* orthorhombic C1 Mg1 Sc1 Sn1 Ti1 in No. 47, under uniaxial strain of +0.75% in the [010] direction: MACE-MPA-0 (machine-learned potential) lowest optical phonon at the zone centre (negative if imaginary) 100.7 cm⁻¹
* B20 NiSi, -3% (001) biaxial strain, out-of-plane dimension fixed: LDA (VWN) density of states within about 0.2 eV of the Fermi level 0.298 states/eV per atom
* Zn2Al in P-3m1: rSCAN (remark: doubtful) mean Fermi velocity 12.69 10⁵ m/s
* LaNiGa3 in I4mm: HSE06 calculated band gap 0.00 eV
* rhombohedral Fe1 O3 Y1 in No. 167: PBEsol (remark: doubtful) volume 10.3 Å³/atom [observed: Fe1 O3 Y1 (Pnma): volume = 11.19 Å³/atom (diffraction)]
* orthorhombic Hf1 Mo2 P4 Ta1 in No. 38: PBEsol elastic Debye temperature 492.8 K
* HfCuAg in I4mm, on the lattice of HfAuAg: BEEF-vdW resistivity times mean free path, ρλ (in the basal plane) 17.84 10⁻¹⁶ Ω m², resistivity times mean free path, ρλ (along c) 43.08 10⁻¹⁶ Ω m²
* tetragonal Ag1 Br2 K3 in No. 139: PBEsol formation energy -1.11 eV/atom
* monoclinic Al1 La1 Ni3 Zn1 in No. 10: OFR2 volume 15.2 Å³/atom
* MgCdZnTeSe2 in Pm: PBEsol electron effective mass 0.10 m_e
* ε1-Cu3Ge in Pmmn: SCAN density of states within about 0.2 eV of the Fermi level 0.265 states/eV per atom
* monoclinic Br1 S2 Sb2 Sc1 Se2 in No. 12, under uniaxial strain of -2% in the [010] direction: r2SCAN+D3(BJ) volume 24.9 Å³/atom
* rhombohedral ordered Sc$_{0.5}$In$_{0.5}$N in No. 166, (0001) in-plane biaxial strain of +2.4%: r2SCAN lattice constant a 3.344 Å, lattice constant c 15.49 Å, density 6.236 g/cm³, mean distance to the nearest neighbour 2.306 Å, shortest distance from Sc to its first shell of neighbours 2.290 Å, longest distance from Sc to its first shell of neighbours 2.290 Å
* orthorhombic C1 N3 Ta1 Zr3 in No. 25: r2SCAN (remark: doubtful: the k-mesh, or the interpolation on it, may be too coarse) density of states within about 0.2 eV of the Fermi level 0.319 states/eV per atom
* WRu3 in Pmm2: PBEsol (remark: without LO-TO splitting) highest zone-center phonon 224 cm-1
* trigonal Hf2 O1 Ti2 in No. 164, lattice fixed to that of Hf$_{2}$Zr$_{2}$O: PBEsol+DMFT largest lasting moment of a d shell in the paramagnet 0.260 μB, largest instantaneous moment of a d shell 1.692 μB, mass enhancement of the quasiparticles 1.279
* triclinic Br1 Cd1 Cl5 K1 Sb1 in No. 1: r2SCAN volume 31.7 Å³/atom
* monoclinic Ba1 C2 O6 Sr1 in No. 6: r2SCAN mean distance from Ba to its 12 nearest neighbours 2.868 Å, mean distance from Sr to its 12 nearest neighbours 2.800 Å
* trigonal S3 Se1 Sn1 Ta1 in No. 156: SCAN+rVV10 calculated band gap 0.00 eV
* rhombohedral Cd1 Pb3 S3 Se1 in No. 160: BEEF-vdW formation energy -0.59 eV/atom
* GaAlS2Se in Cm, +1.2% uniaxial strain along [010]: PET-OMAD-S (machine-learned potential) energy relative to the unstrained cell 0.941 meV/atom, uniaxial stress, positive in tension 1.063 GPa
* cubic Ir1 P1 Zr1 in No. 216: PET-OMAD-S (machine-learned potential) bulk modulus 216 GPa
* tetragonal Cd1 Ge1 P2 in No. 115, lattice fixed to that of ZnGeP$_{2}$: r2SCAN calculated smallest direct gap 0.280 eV [observed: unstrained Cd1 Ge1 P2 (chalcopyrite, I-42d): band gap = 1.72 eV]
* rhombohedral Hf1 O6 Sc2 Sr1 in No. 146: PBEsol lowest optical phonon at the zone centre (negative if imaginary) 113.7 cm⁻¹, mean electronic relative permittivity 4.499, long-wavelength refractive index (mean over directions) 2.121, birefringence (extraordinary less ordinary index) -0.067
* monoclinic Ba1 Cl2 H1 in No. 10: N12 volume 24.5 Å³/atom
* rhombohedral Sb4 Se3 in No. 166: optPBE-vdW (remark: doubtful: differences from other cells or methods may come from unequal k-meshes, smearings or other settings; without LO-TO splitting) highest zone-center phonon 187 cm-1
* orthorhombic As2 Ga1 In3 P2 in No. 38, +2.25% [100]/[010] shear strain: RS-DDH calculated band gap 0.58 eV
* ZrTaSi in Fmmm: r2SCAN density 9.556 g/cm³, mean distance to the nearest neighbour 2.674 Å, lattice constant a 5.177 Å, lattice constant b 8.797 Å, lattice constant c 9.166 Å, shortest distance from Ta to another atom 2.686 Å
* orthorhombic As3 Ga1 In3 Sb1 in No. 38: r2SCAN lowest optical phonon at the zone centre (negative if imaginary) 43.49 cm⁻¹
* trigonal C2 Ga2 Ta1 V3 in No. 156: LDA formation energy -0.57 eV/atom
* trigonal As4 Ca1 Mg5 in No. 164, (10-10) in-plane biaxial strain of -1.5%: r2SCAN+rVV10 energy relative to the unstrained cell 3.389 meV/atom, mean in-plane stress, positive in tension -1.683 GPa
* rhombohedral Cd2 Mg1 O5 Zn2 in No. 160: r2SCANh calculated band gap 1.49 eV